Simulation summary

| formula | space group | case | functional | remark | result | experimental value |
|---|---|---|---|---|---|---|
| CdO5Te2 | C2/c | - | SevenNet-l3i5+D3(BJ) (machine-learned potential) | without LO-TO splitting | top zone-centre optical mode 750 cm^-1 | - |
| TiFeAl | I4mm | - | DFT-PBEsol | - | density 5.425 g/cc; nearest-neighbor distance averaged over all atoms 2.489 Å; lattice constant a 2.943 Å; lattice constant c 9.236 Å; ⟨dNN⟩ (Ti site, 12-fold coordination) 2.722 Å | - |
| BiNiPd6 | P4/mmm | uniaxial [001] strain of -2% | DFT-PBEsol | - | total magnetic moment per atom 0.14 μ_B/atom | - |
| Al3CoNi2 | Cmmm | at the lattice parameters of Ru2CoAl3 | BEEF-vdW | - | mean density of states in a window of roughly ±0.2 eV centred on EF 0.561 states/eV per atom; spin polarization near EF -13.10 %; highest spin magnetic moment among all atomic sites 0.621 μB | - |
| CdLaPSe | R-3m | - | DFT-PBEsol | - | isotropic shear modulus μ (Hill approximation) 13.19 GPa; Young's modulus (Voigt–Reuss–Hill average) 33.86 GPa; single-crystal elastic constant C11 95.09 GPa; single-crystal elastic constant C12 37.96 GPa; single-crystal elastic constant C13 28.91 GPa | - |
| ordered NiSn0.25Si0.75 | Cmm2 | - | DFT-HSE06 | - | E_form -0.26 eV atom⁻¹ | - |
| C4SiTaTi2 | P3m1 | biaxially strained by -3% in the (10-10) plane | DFT-r2SCAN | - | V/N 12.3 A^3/atom | - |
| C2H7N3O2 | P-1 | - | r2SCAN+D3(BJ) | - | V/N 7.7 A^3/atom | volume 7.98 Å³/atom (293 K, diffraction) |
| ordered MgS0.25Se0.75 | Pmm2 | - | DD-PBE0 | - | calculated VBM–CBM gap 4.26 eV | - |
| As2S2Se | Immm | - | DFT-r2SCAN | - | V/N 21.8 A^3/atom | - |
| L12 InNi3 | - | shear strain of +1.8% between the [110] and [001] directions | DFT-HSE06 | - | total magnetic moment per atom 0.35 μ_B/atom | - |
| C13H10N4Te5 | C2 | biaxially strained by +1.5% in the (010) plane | rVV10 | - | hole effective mass (harmonic mean over directions) 1.078 m₀; energy relative to the unstrained structure 0.663 meV atom⁻¹; average of the two in-plane principal stresses (tension taken as positive) 0.435 GPa | - |
| Co2FeAl | Fm-3m | - | DFT-PBEsol | - | total magnetic moment per atom 1.23 μ_B/atom | saturation moment per atom 1.323 μB (L2_1 Heusler, partly disordered, SQUID magnetometry) |
| BiCl5 | P6_3/mmc | - | r2SCAN+D3(BJ) | - | V/N 31.8 A^3/atom | - |
| C34H22S4 | C2/m | at 0.5 GPa | SCC-DFTB+LJ (tight binding) | doubtful | hole effective mass (harmonic mean over directions) 3.550 m₀ | - |
| C2H2N6O4 | P2_1/c | at 6 GPa | rVV10 | - | V/N 9.0 A^3/atom | C2H2N6O4 (P21/c) at ambient pressure: volume 11.47 Å³/atom (293 K, diffraction) |